According to r²SCAN, L21 Co2FeGe has a volume of 11.6 Å³/atom.
At the r²SCAN level, FeCoAl4 (space group P4/mmm, No. 123) shows a volume of 12.7 Å³/atom.
According to r²SCAN, RuNbO4 (space group C2/m, No. 12) (treated as non-magnetic) has a volume of 11.1 Å³/atom.
According to r²SCAN, La3Ir2Zn3 (space group Cmcm, No. 63) has a volume of 22.7 Å³/atom.
At the r²SCAN level, TlSc4N3 (space group P63/mmc) shows a volume of 14.2 Å³/atom.
Experiment gives Bi2Ge3O9 (P63/m) a volume of 14.86 Å³/atom (diffraction). At the HSE06 level, Bi2Ge3O9 (space group P63/m, No. 176) shows a volume of 15.4 Å³/atom.
At the HSEsol level, Cs3P2 (space group C2/c, No. 15) shows a volume of 36.8 Å³/atom.
At the r²SCAN level, Rb2Au3Sb4 (space group C2/m, No. 12) shows a volume of 34.0 Å³/atom.
According to r²SCAN+rVV10, Sr4As2O (space group I4/mmm, No. 139) has a volume of 27.1 Å³/atom.
According to HSE06, FeSi-type RuSi (space group P213) has a volume of 12.8 Å³/atom.
According to r²SCAN, YAlTeO6 (space group P-31c, No. 163) has a volume of 11.8 Å³/atom.
Measurements on GdPd3 (Pm-3m) find a volume of 16.98 Å³/atom (diffraction). According to r²SCAN, GdPd3 (space group Pm-3m) has a volume of 17.4 Å³/atom.